DFT results

A (010)-oriented surface of Th2SiGe (Pmc21) (17.6 Å thick film) was studied in DFT (PBEsol), where its work function Φ equals 3.47 eV. Bi(W) in WNbSe3Te (P3m1) (site fraction 1/4) was studied in DFT (PBE) (remark: doubtful: the average over energy may be far from the value at the Fermi level itself, and can even change the other way), where its density of states within about 0.4 eV of the Fermi energy equals 0.546 states/eV per atom. A (101)-oriented surface of rutile germania (9.7 Å thick film) was studied in DFT (PBE) (remark: doubtful: it includes the strain energy of another functional's geometry), where its specific surface energy equals 1.30 J/m2. Zr2VN3 (P-3m1) was studied in DFT (PBEsol) (remark: doubtful), where its density of states within about 0.4 eV of the Fermi energy equals 0.534 states/eV per atom, its Hill shear modulus equals 158.3 GPa, its polycrystalline Young's modulus (Hill) equals 399.8 GPa, its elastic stiffness constant C11 equals 468.3 GPa, its elastic stiffness constant C12 equals 157.6 GPa and its elastic stiffness constant C13 equals 206.8 GPa. Within RPBE, a (001)-oriented surface of orthorhombic nickel germanide (Pnma) (11.5 Å thick film) is found to have a specific surface energy of 1.33 J/m2. Within HSE06@PBE, a 2D form of ZnCd2Cl6 (C2/m) (1 layer thick) is found to have a calculated VBM–CBM gap of 5.37 eV. ZnGeTe3 (Pm) was studied in DFT (PBE) (remark: doubtful: it includes the strain energy of another functional's geometry), where its formation enthalpy equals -0.06 eV per atom. The (0001) surface of Re (P63/mmc) (6.7 Å film) was studied in DFT (r2SCAN) (remark: doubtful: it includes the strain energy of another functional's geometry), where its specific surface energy equals 3.05 J/m2. Within DFT-LDA, hexagonal sodium antimonide is found to have a hole eff. mass (directional harmonic avg.) of 0.203 mₑ. Within DFT-LDA, As(Se) in Mo2S2SeTe (P3m1) (site fraction 1/4) (remark: doubtful) is found to have a total magnetization of the cell of 0.001 μ_B and a largest on-site spin moment of 0.000 μ_B. Within DFT (PBEsol), TiHfC2 (C2/m) is found to have a cell parameter a of 10.46 Å, a lattice parameter b of 3.161 Å, a lattice parameter c of 5.461 Å and a cell angle beta (conventional cell) of 99.90 °. NbTi3CN3 (R3m) was studied in DFT (PBEsol), where its formation enthalpy equals -1.56 eV per atom. Within DFT-LDA, a 2D form of 3R-molybdenum diselenide (number of layers: 3) is found to have an electron effective mass m* of 0.65 mₑ. Within DFT (PBEsol), InGaO3 (R-3) is found to have a cell parameter a of 5.242 Å, a lattice parameter c of 14.12 Å, a crystal density of 6.897 g/cc, an average nearest-neighbour interatomic distance of 1.988 Å and a shortest interatomic distance d_min of 1.958 Å. Within DFT (PBEsol), a (100)-oriented surface of IrRu (C2/m) (4.4 Å thick film) is found to have a work function Φ of 5.33 eV. Within DFT (PBE), a (11-20)-oriented surface of Al2PSb (R3m) (4.1 Å thick film) is found to have a calculated Eg (direct) of 1.932 eV. RuNiSi4 (P4/mmm) was studied in PET-OMat-S (machine-learned potential), where its lowest zone-center optical phonon frequency (negative if imaginary) equals 125.9 1/cm. Within DFT (PBEsol), a (110)-oriented surface of Zn4MgO5 (I4/mmm) (4.3 Å thick film) is found to have a specific surface energy of 0.79 J/m2. Within DFT (PBEsol), the (100) surface of perovskite BaZrS3 (Pnma) (14.2 Å film) is found to have a specific surface energy of 0.58 J/m2. anatase TiO2 (I41/amd) was studied in DFT (PBE), where its calculated Eg (direct) equals 2.401 eV. In experiments on TiO2 (I41/amd), the smallest direct gap is 3.98 eV (anatase, experiment quoted from earlier work). Within DFT-LDA, the (11-20) surface of rhombohedral Bi (R-3m) (11.3 Å film) (remark: doubtful) is found to have a density of states within about 0.2 eV of the Fermi energy of 0.115 states/eV per atom. C11b PdZr2 was studied in WC (remark: doubtful: the run may have ended in a false, metastable or unconverged electronic or spin state), where its density of states within about 0.2 eV of the Fermi energy equals 1.659 states/eV per atom and its ⟨vF⟩ equals 2.355 10⁵ m/s. A (0001) film of AgCu3O2 (about 12 Å thick (on the ordered crystal's own axes), with Se for the outermost O) was studied in DFT-LDA, where its E_vac − E_CBM equals 4.37 eV. Ge(As) in Na3AsS4 (sodium thioarsenate) (I-43m) (site fraction 1/4) was studied in PW91 (remark: doubtful: it includes the strain energy of another functional's geometry), where its substitution energy equals 0.10 eV. Within DFT (PBE), SnSi5 (I-4m2) (remark: doubtful: the gap is so narrow that the bands may be inverted) is found to have an electron effective mass m* of 0.29 mₑ. The (11-20) surface of TaNbN (P3m1) (4.6 Å film) was studied in DFT (r2SCAN), where its density of states within about 0.2 eV of the Fermi energy equals 0.659 states/eV per atom. Within DFT (PBEsol), C(Si) (q = 0) (site 1 of 3) in TaSi3C4 (P3m1) (32-atom simulation cell) is found to have a density of states within about 0.4 eV of the Fermi energy of 0.230 states/eV per atom. The (100) surface of Na4AgCl5 (Immm) (8.0 Å film) was studied in PBE+D3, where its valence band maximum below the vacuum level equals 5.64 eV. A (100)-oriented surface of HInO2 (Pmn21) (10.0 Å thick film) was studied in PBE0@PBE, where its calculated Eg (direct) equals 4.058 eV. Experiment gives HInO2 (Pmn21) an optical gap of 3.7 eV (at an unstated temperature, by diffuse reflectance, on a powder). Mg(Sc) (site 3 of 3) in GaInSc3N5 (Cm) (site fraction 1/9) was studied in DFT (PBEsol), where its substitution energy equals 3.28 eV. Within r2SCAN0, MgNi2O4 (I41/a) is found to have a magnetization M of 0.29 μ_B/atom. Within DFT-LDA, In(Mg) in FeMgB4 (P6/mmm) (site fraction 1/4) is found to have a density of states within about 0.4 eV of the Fermi energy of 0.512 states/eV per atom, a spin polarisation near the Fermi level of -21.53 %, a total magnetization of the cell of 9.202 μ_B and a largest on-site spin moment of 2.018 μ_B.